{"compound": "rock-salt yttrium mononitride", "system": "uniaxial strain ε = -3% along [001]", "method": "QSGW", "calculated energy gap [eV]": 1.1, "experiment": "unstrained YN (Fm-3m): band gap = 1.5 eV"}
{"compound": "ScAl4N5", "space_group": "I-4m2", "system": "-0.75% uniaxial strain along [100]", "method": "r2SCANh", "calculated energy gap [eV]": 3.8, "experiment": "Sc0.20Al0.80N (wurtzite, P63mc): band gap = 5.4 eV (film, optical absorption)"}
{"compound": "La6MoS12", "space_group": "R-3", "method": "r²SCAN", "calculated energy gap [eV]": 0.6}
{"compound": "NaPd₂", "space_group": "Fd3̄m", "method": "vdW-DF3-opt1", "calculated energy gap [eV]": 0.0}
{"compound": "AuBaGe₂In", "space_group": "I4mm", "method": "r²SCAN", "calculated energy gap [eV]": 0.0}
{"compound": "ZrV4Mo", "space_group": "F-43m", "method": "HSE", "calculated energy gap [eV]": 0.0}
{"compound": "AlBCu₂Se₄", "space_group": "I4̄", "system": "[001] axis strained by +3%, remaining dimensions unchanged", "method": "evGW0@PBEsol", "calculated energy gap [eV]": 2.3}
{"compound": "AlCdSbSe", "space_group": "R3m", "system": "with the lattice vectors of CdAlSbS", "method": "GGA-PBEsol", "calculated energy gap [eV]": 0.6}
{"compound": "Al₂Mg₃O₆", "space_group": "R3m", "method": "r2SCAN+D3(BJ)-ATM", "calculated energy gap [eV]": 4.5}
{"compound": "B₃InN₄", "space_group": "Cm", "system": "+1% (001) biaxial strain", "method": "GW (G₀W₀@r2SCAN)", "calculated energy gap [eV]": 1.9}
{"compound": "OSbYZn", "space_group": "R3̄m", "method": "HSE", "calculated energy gap [eV]": 0.0}
{"compound": "InPS₃Se", "space_group": "P1", "system": "uniaxial strain ε = +3% along [001]", "method": "HISS", "calculated energy gap [eV]": 3.6}